Au2In2BiSb in P-4m2, neutral In vacancy (site 1 of 2), 24-atom cell, from the pure elements by r2SCAN => E_f 0.96 eV
ZrMo3S5Te3 in P3m1 by rVV10 => near-Fermi-level density of states (DOS, window half-width ≈ 0.4 eV) 0.275 states/eV per atom, spin polarisation in the vicinity of the Fermi level 16.42 %, maximum spin magnetic moment on a single atom 0.276 Bohr magnetons
In4GaAl2N7 in Cm, neutral In-site vacancy (V_In) (site 4 of 4), 28-atom host supercell by r2SCAN+rVV10 => total spin magnetic moment of the cell 3 Bohr magnetons, maximum spin magnetic moment on a single atom 0.672 Bohr magnetons
CaMnIn4Se8 in R3m, Ga substitutional on In (Ga_In) (6-fold site), on 1 of 8 sublattice sites by HSE03 (remark: doubtful: the k-mesh, or the interpolation on it, may be too coarse) => total spin magnetic moment of the cell 9.926 Bohr magnetons
Cu2Ti3CrS8 in R-3m, Te substituting for S (next to 1 Cu and 3 Ti), 1 in 16 by MACE-MPA-0 (machine-learned potential) (remark: not the ground state) => substitutional energy 1.41 eV
HfTi2O in Cmmm, (100) slab, 4.6 Å thick by HSE06 (remark: doubtful: it includes the strain energy of another functional's geometry) => surface energy 1.97 J/m^2
CdPbAsP in Cc by PET-OMat-S (machine-learned potential) => ΔHf 0.06 eV per atom
Sr2Ag3AlSn4 in P-4m2, neutral Sn-site vacancy (V_Sn) (site 3 of 3), 30-atom host supercell by HSEsol => near-Fermi-level density of states (DOS, window half-width ≈ 0.4 eV) 0.225 states/eV per atom
MgCdSTe in I2_12_12_1, neutral interstitial O atom (O_i), relative to the pure elements, supercell of 32 atoms by MACE-MPA-0 (machine-learned potential) => E_f -0.93 eV
BaCaMnCoO5 in I4/mmm by N12 (remark: doubtful: it includes the strain energy of another functional's geometry) => ΔHf -1.95 eV per atom
CrPd2O6, neutral Cr-on-Pd antisite (Cr_Pd) in a sheet, 27-atom host supercell by PBEsol => total spin magnetic moment of the cell 8 Bohr magnetons, maximum spin magnetic moment on a single atom 1.778 Bohr magnetons
Fe3Ni in P2/m by PBEsol => total spin magnetic moment of the cell 32.54 Bohr magnetons, maximum spin magnetic moment on a single atom 2.497 Bohr magnetons
Ti2Nb, (001)-oriented slab, ~13 Å thick, outermost Ti replaced by Zr by r2SCAN => calculated band gap 0.00 eV
Zn8S6TeSe in Pm by optB88-vdW (remark: doubtful: it includes the strain energy of another functional's geometry) => energy relative to the composition-weighted average of Zn4S3Te and Zn4S3Se in their R3m forms 1.184 meV/atom
AgCl in P42/mnm, (100) surface, 10.6 Å film by HSE06 => calculated band gap 2.70 eV [lab value: bulk AgCl (Fm-3m): band gap 3.0 eV]
Ba2MgB2S6 in C2/m, (100) surface, 14.9 Å film by PET-MAD-S 1.6 (machine-learned potential) => surface energy 0.48 J/m^2
La6NSe3S2 in C2/m by WC => near-Fermi-level density of states (DOS, window half-width ≈ 0.4 eV) 0.446 states/eV per atom
calcium metatantalate (CaTa2O6) in C2/m, (010) slab, 5.7 Å thick by r2SCAN => calculated smallest valence-to-conduction band gap at the same k-point 4.341 eV
V4Co2Ni3 in Fmm2 by r2SCAN => calculated density 8.014 g/cc, avg. NN distance rNN 2.449 Å, a 3.441 Å, length of lattice vector b 10.86 Å, c-axis lattice parameter 11.04 Å, mean bond length at the Co site for 12-fold coordination 2.494 Å
CaCuAl, (100)-oriented slab, approximately 14 Å thick, indexed in the unit cell of the ordered structure by r2SCAN => calculated band gap 0.00 eV
NaCa3RuO6 in R-3c, Ir substitutional on Ru (Ir_Ru), on 1 of 4 sublattice sites by PBEsol (remark: not the ground state; doubtful) => total spin magnetic moment of the cell 7 Bohr magnetons, maximum spin magnetic moment on a single atom 1.590 Bohr magnetons
SrPtO3 in Cmcm by r2SCAN (remark: doubtful) => harmonic mean of the directional hole effective masses 1.916 m_0
In3GaP4 in Pm, Hg substitutional on Ga (Hg_Ga), on 1 of 4 sublattice sites by r2SCAN => a 6.768 Å, length of lattice vector b 4.104 Å, c-axis lattice parameter 7.083 Å, ⟨d⟩ from the doped site to its 4 NNs 2.561 Å, change in cell volume per atom 1.162 %
manganese fluorotitanate (MnTiF6) in Fm-3m, (001) slab, 15.8 Å thick by HSE06 => E_vac − E_CBM 4.48 eV
InGa3Sb4 in P3m1 by HSE06 => calculated largest energy gap near the Fermi level 0.279 eV, calculated energy separation between the highest filled and lowest empty states 0.279 eV [lab value: Ga0.75In0.25Sb (alloy, F-43m): band gap 0.5 eV (polycrystal, 300 K, electrical and optical)]
Al6AsP5 in Cm, S substituting for P (site 2 of 3), 1 in 15 by PBEsol (remark: doubtful) => substitutional energy 0.03 eV
Ir2Zn2B in P4/mbm, (100) surface, 5.7 Å film by LDA => near-Fermi-level density of states (DOS, window half-width ≈ 0.2 eV) 0.504 states/eV per atom
InGaAlTe3 in Cm by r2SCAN+D4 (remark: doubtful: it includes the strain energy of another functional's geometry) => energy relative to the composition-weighted average of Ga2AlTe3 and In2AlTe3 in their C2/m forms 8.893 meV/atom
Au8Cu4Bi in C2/m, neutral Au-site vacancy (V_Au) (site 2 of 4), 26-atom host supercell by vdW-DF-C09 => near-Fermi-level density of states (DOS, window half-width ≈ 0.4 eV) 0.352 states/eV per atom
Nb3Pd in Pm-3n, neutral Nb-site vacancy (V_Nb), 32-atom cell, Nb-rich growth conditions by PET-OMAD-S (machine-learned potential) => E_f 2.46 eV
LaBi3In4O12 in Pm by PBEsol (remark: doubtful) => harmonic mean of the directional hole effective masses 3.035 m_0
CoPt2 in I4_1/amd, (110) slab, 6.7 Å thick by PBEsol => near-Fermi-level density of states (DOS, window half-width ≈ 0.2 eV) 1.335 states/eV per atom, spin polarisation in the vicinity of the Fermi level -42.99 %, maximum spin magnetic moment on a single atom 2.109 Bohr magnetons